Computed values

We ran MACE-MPA-0 (machine-learned potential) on Cu2MnGaSe4 (I-4, No. 82) (uniaxial strain ∥ [001]: -1%) and found that its energy difference ΔE with respect to the unstrained lattice is 0.210 meV/atom and its uniaxial stress σ (positive in tension) is -0.294 GPa.
When TiSiO4 (Cmmm, No. 65) (ε_biax = -1.6% in the (010) plane) is calculated with PBE (remark: without LO-TO splitting), the highest Γ-point phonon frequency is 856 1/cm.
We ran SCAN on LaTi2SbO6 (Cm, No. 8) and found that its electronic density of states near the Fermi level (within about 0.2 eV) is 0.110 states/eV per atom.
When ordered InSe0.25S0.75 (Pm, No. 6) is calculated with r²SCAN (remark: doubtful: it relaxed to a cell whose proportions differ from the given one's by over 8%), the theoretical energy band gap is 1.64 eV.
We ran LDA on cubic perovskite CsZnF3 and found that its static relative permittivity is 8.6.
We ran r²SCAN on RuRh (R-3m) and found that its D(EF) is 0.993 states/eV per atom and its ⟨vF⟩ is 6.528 10⁵ m/s.
When Sb (Fm-3m, No. 225) is calculated with CHGNet 0.3.0 (machine-learned potential), the volume is 27.5 A^3/atom. Experiment gives it a volume of 24.49 Å³/atom (diffraction).
We ran PBE on Zn3As2 (Ia-3, No. 206) (ε_biax = +1% in the (001) plane) and found that its volume is 21.4 A^3/atom. Experimentally, unstrained Zn3As2 (Pn-3m) has a volume of 19.61 Å³/atom (diffraction).
We ran HSEsol on ordered In0.75Al0.25As (Cc, No. 9) (remark: doubtful: it includes the strain energy of another functional's geometry) and found that its energy difference ΔE with respect to the Cm arrangement having 42% dissimilar-atom pairs is 0.007 meV/atom.
When hexagonal YAlO3 (P63/mmc) is calculated with PBEsol, the volume is 11.7 A^3/atom. In experiments on YAlO3 (P63/mmc), the volume is 12.34 Å³/atom (diffraction).
When HfPtSi (Pnma, No. 62) (ε_biax = +2% in the (001) plane) is calculated with PBEsol, the a-axis lattice constant is 6.655 Å, the b lattice parameter is 3.942 Å, the c-axis length is 7.392 Å, the mass per unit volume is 13.76 g/cm^3, the average distance from each atom to its closest neighbor is 2.546 Å and the distance from hafnium to the closest atom in its first coordination shell is 2.728 Å. Measurements on HfPtSi (Pnma) find a = 6.55, b = 3.881, c = 7.505 Å (quoted from experiment, on the paper's own axes).
When InGa2AsSb2 (Cm, No. 8) is calculated with PBEsol, the a-axis lattice constant is 14.34 Å, the b lattice parameter is 4.315 Å, the c-axis length is 12.18 Å, the mass per unit volume is 5.579 g/cm^3, the average distance from each atom to its closest neighbor is 2.564 Å and the lattice angle β of the conventional cell is 115.2 °.
When CoNiAl2 (P4/mmm, No. 123) (ε_biax = +1.2% in the (100) plane) is calculated with PBE, the theoretical energy band gap is 0.00 eV.
When a sheet of NbSSe is calculated with PBEsol (remark: without LO-TO splitting), the highest Γ-point phonon frequency is 373 1/cm.
We ran SevenNet-l3i5 (machine-learned potential) on HfZrTaN3 (P3m1, No. 156) (remark: without LO-TO splitting) and found that its highest Γ-point phonon frequency is 501 1/cm.
We ran r²SCANh on HfGe2SiO8 (Pm, No. 6) (ε_biax = -1.6% in the (001) plane) (remark: doubtful: it includes the strain energy of another functional's geometry) and found that its energy difference ΔE with respect to the unstrained lattice is 2.667 meV/atom.
When ordered ZnGe0.5Si0.5N2 (P2_1, No. 4) (ε_biax = -1.5% in the (001) plane) is calculated with PBEsol, the energy difference ΔE with respect to the unstrained lattice is 5.975 meV/atom and the mean biaxial stress (tension positive) is -5.803 GPa.
When ScZnTlC2 (P-4m2) (on the lattice of ScZnInC2) is calculated with RPBE (remark: doubtful), the electronic density of states near the Fermi level (within about 0.2 eV) is 0.157 states/eV per atom.
When rock-salt CdTe (Fm-3m, No. 225) is calculated with LDA (remark: doubtful), the volume is 26.3 A^3/atom. As measured, CdTe (F-43m) has a volume of 34.01 Å³/atom (diffraction).
We ran r²SCAN+D3(BJ) on ZrS3 (P2_1/m, No. 11) (ε_biax = +2% in the (001) plane) (remark: without LO-TO splitting) and found that its highest Γ-point phonon frequency is 543 1/cm. In experiments on unstrained ZrS3 (P21/m), the highest zone-centre phonon is 527 cm⁻¹ (298 K, Ag mode, Raman).
When ordered Zr0.25Ti0.75GeSi (C2, No. 5) (uniaxial strain ∥ [001]: -1%) is calculated with PET-MAD-S 1.6 (machine-learned potential), the energy difference ΔE with respect to the unstrained lattice is 1.313 meV/atom and the uniaxial stress σ (positive in tension) is -2.709 GPa.
When CoPdSi2 (P2_1, No. 4) (+1.6% (001) biaxial strain, out-of-plane dimension fixed) is calculated with PBE, the average distance from each atom to its closest neighbor is 2.407 Å, the distance from cobalt to the closest atom in its first coordination shell is 2.374 Å and the largest Co–ligand distance in the first coordination shell is 2.938 Å.
When KZn2BO3Cl2 (R32, No. 155) (ε_biax = -1.6% in the (0001) plane) is calculated with PBEsol, the volume is 20.1 A^3/atom.
We ran HSE06@PBE on Ga3AlIn2N6 (P31m, No. 157) (uniaxial strain ∥ [1-100]: -3%) and found that its theoretical energy band gap is 2.32 eV.